Calculated properties

| Formula | Space group | Case | measured | Functional | Remark | Result |
|---|---|---|---|---|---|---|
| LiRh$_{3}$ | Imm2, No. 44 | (0 1 1) slab | - | r2SCAN | - | surface energy γ 2.05 J m-2 |
| Hf$_{5}$ZrN$_{5}$ | C2/m, No. 12 | Ni as a dilute alloying solute | - | r2SCAN | - | N-site substitutional solution enthalpy of Ni 1.55 eV; E$_{sol}$(Ni_N) at the solubility limit 2.38 eV; change in supercell volume on replacing one nitrogen atom with nickel 11.5 Å³ |
| ZnO | - | $\mathrm{C_{O}}$ defect | - | the study of a defect (r2SCAN, against HSE06's band edges) | - | defect formation energy for a midgap Fermi level, minimized over the allowed atomic chemical potentials 4.18 eV |
| PtIn$_{7}$As$_{8}$S$_{32}$ | C2, No. 5 | - | - | r2SCAN+rVV10 | - | E$_{f}$ -0.26 eV/atom |
| LaP$_{3}$O$_{9}$ | C222$_{1}$, No. 20 | (1 1 0) slab | - | band alignment in G0W0 (on r2SCAN's bands) | - | G₀W₀ ionization energy (IE) of the lowest-energy facet 8.88 eV; G0W0 electron affinity of the most stable surface -0.25 eV |
| In$_{2}$AlSb$_{3}$ | I$\bar{4}$m2, No. 119 | $\mathrm{As_{i}}$ defect | - | the study of a defect (r2SCAN+rVV10, against HSE06's band edges) | - | defect formation energy for a midgap Fermi level, minimized over the allowed atomic chemical potentials 2.87 eV; interstitial formation energy at mid-gap (elemental reference) 2.14 eV |
| α-Ta5Si3 | I4/mcm | dilute Ca solute | - | r2SCAN | - | solution energy of Ca relative to its pure element 1.64 eV; enthalpy of solution of Ca at saturation 2.35 eV; change in crystal volume on incorporating a single calcium impurity 8.2 Å³ |
| Bi$_{2}$NiO$_{6}$ | P4$_{2}$/mnm, No. 136 | (1 1 0) slab | - | r2SCAN+U | with the H2O and NH3 split | cation-site adsorption energy of H$_{2}$O relative to that of NH$_{3}$ -0.14 eV |
| CsKSnS$_{3}$ | C2/m, No. 12 | - | - | r2SCAN | - | E$_{f}$ -1.12 eV/atom |
| SmAuCd | P$\bar{6}$2m, No. 189 | - | - | r2SCAN | - | mass per unit volume 10.90 g/cc; decomposition energy ΔE$_{d}$ (compound minus competing phases) -43 meV/atom; density of states at the Fermi energy 0.74 per eV per atom |
| La$_{3}$ScO$_{6}$ | R$\bar{3}$, No. 148 | - | - | r2SCAN | - | single-particle level of the hole polaron measured from the VBM 1.58 eV; hole self-trapping energy 0.50 eV |
| NaNbO$_{3}$ | Pnma, No. 62 | - | NaNbO3 (orthorhombic perovskite, Pbcm): formation enthalpy = -1299 kJ/mol (powder, 298 K, oxide melt solution calorimetry with thermochemical cycle) | r2SCAN | - | E$_{f}$ -2.58 eV/atom |
| Sc$_{2}$GeO$_{5}$ | C2/c, No. 15 | (0 2 3) slab | - | r2SCAN | - | surface energy γ 1.17 J m-2 |
| γ-eucryptite (LiAlSiO$_{4}$) | - | - | - | r2SCAN | no self-trapped carrier was found | self-trapping energy E$_{ST}$ for electrons 0.00 eV |
| SrCa$_{7}$Sc$_{16}$Se$_{32}$ | C2/m, No. 12 | (2 2 $\bar{1}$) slab | - | r2SCAN | - | surface energy γ 0.42 J m-2 |
| InSiS$_{3}$ | P$\bar{3}$1m, No. 162 | - | - | HSE06 with spin-orbit coupling | - | computed band-gap energy 2.11 eV |
| Sn$_{8}$WO$_{12}$(SO$_{4}$)$_{7}$ | C2, No. 5 | - | - | r2SCANh | - | computed band-gap energy 4.68 eV |
| Ca$_{7}$TiIr$_{16}$O$_{48}$ | C2/m, No. 12 | - | - | r2SCAN | - | E$_{f}$ -1.40 eV/atom |
| NaYI4 | P2/c | - | - | r2SCAN+U ΔSCF, scaled to measurement | - | estimated lowest 4f→5d absorption energy of Ce³⁺ 3.18 eV |
| D019 Ti$_{3}$Sn | - | spin-paired calculation | Ti3Sn (P63/mmc): density = 6 g/cm³ | r2SCAN | - | mass per unit volume 6.11 g/cc; cohesive energy E$_{c}$ 4.64 eV/atom; density of states at the Fermi energy 1.075 per eV per atom |
| Y4Cu4W7TeO32 | P1 | - | - | HSE06 | - | computed band gap including spin-orbit coupling 2.22 eV; mass per unit volume 7.04 g/cc; decomposition energy ΔE$_{d}$ (compound minus competing phases) 68 meV/atom |
| Ca2AsBr | No. 166 | neutral Br vacancy | - | r2SCAN | - | change in total cell magnetization due to one vacancy 1 Bohr magnetons |
| CaBe$_{2}$N$_{2}$ | I4/mcm, No. 140 | - | - | r2SCAN | - | clamped-ion permittivity ε$_{∞}$ computed with the r2SCAN functional 4.77 |
| CdHfO3 | Pnma | - | - | HSE06 | - | computed E$_{g}$ (direct) 4.06 eV; computed band gap including spin-orbit coupling 4.04 eV |